First-principles data

## BaPt [Fm3̄m]
HSEsol results
net moment: 0.00 μB/atom

## NiZrF₆ [R3̄]
r²SCAN+rVV10 results
largest atomic moment: 1.73 μB
magnetisation: 0.00 T
lead of parallel spins over the best other order: -2 meV per magnetic atom

## BaAg₂SiS₄ [I222]
hybrid DFT (HSE06) results
computed least direct gap: 2.28 eV
experimental value: BaAg2SiS4 (I-42m): smallest direct gap = 2.7 eV (powder, diffuse reflectance)

## CsTaTe₃ [P6₃/mmc]
r²SCAN+rVV10 results
net moment: 0.00 μB/atom

## SrLu₂O₄ (strontium lutetium oxide) [Fd3̄m]
r²SCAN+U results
volume: 15.8 Å³/atom

## FeF₃ (iron(III) fluoride) [I4/mcm]
r²SCAN+U results
density: 3.38 g/cm³
energy above competing phases: 6 meV/atom
experimental value: FeF3 (D0_12, R-3c): density = 3.52 g/cm³

## Re₄As₆S₃ [R3m]
DFT (r2SCAN) results
density: 8.75 g/cm³
energy above competing phases: -28 meV/atom
cohesive energy: 4.68 eV/atom

## Eu₃Ge₅ [P6̄2m]
r²SCAN+rVV10 results
density: 7.11 g/cm³
energy above competing phases: 9 meV/atom
cohesive energy: 4.13 eV/atom
states at Fermi level: 0.68 per eV per atom